Experiment gives HfO2 (P21/c) a volume of 11.53 Å³/atom (diffraction). PBE gives monoclinic HfO₂ an average volume per atom of 12 Å³ per atom. LDA gives neutral Va(Ge) (next to 4 Si) in ordered Ge₀.₄Si₀.₆ [Cm] (supercell size: 30 atoms, chemical potential limit: Si-rich) (remark: doubtful: it includes the strain energy of another functional's geometry) an E_f of 3.8 eV. In experiments on undoped Al1 O4 P1 (phase not stated), the optical gap is 8.1 eV. PBEsol gives neutral Al(P) in Al1 O4 P1 [I4̄] (48-atom simulation cell, -1.5% equibiaxial strain parallel to (001)) a calculated widest gap in the density of states around EF of 5.174 eV and a calculated E_gap (HOMO-LUMO) of 0.606 eV. LDA predicts that a (112̄0)-oriented surface of ordered In₀.₅Al₀.₅N [R3m] (t_film = 5.0 Å) has an E_vac − E_CBM of 4.6 eV. HSE06@PBE predicts that the (010) surface of SnSiO4 [Cmmm] (6.5 Å film) has an IP of 8.9 eV. r2SCAN gives a (112̄0)-oriented surface of AlB2-type TiB₂ [P6/mmm] (t_film = 10.6 Å) a specific surface energy of 4.2 J/m². PBE predicts that the (10-10) surface of TaSiC2 [P63mc] (11.1 Å film) has an E_vac − EF of 4.0 eV. PBE0@PBE predicts that a (110)-oriented surface of cubic Cs₃AlF₆ (t_film = 6.5 Å) has a calculated VBM–CBM gap of 7.5 eV.